Benchmark for LaCoNb2O7Cl (P4/mmm)

Lattice constant c. In the lab it is 11.63 Å (295 K, powder X-ray diffraction). Calculations give 11.87 Å with r²SCAN.

Lattice constant a. Experiment gives 3.908 Å (295 K, powder X-ray diffraction). Calculations give 3.857 Å with r²SCAN.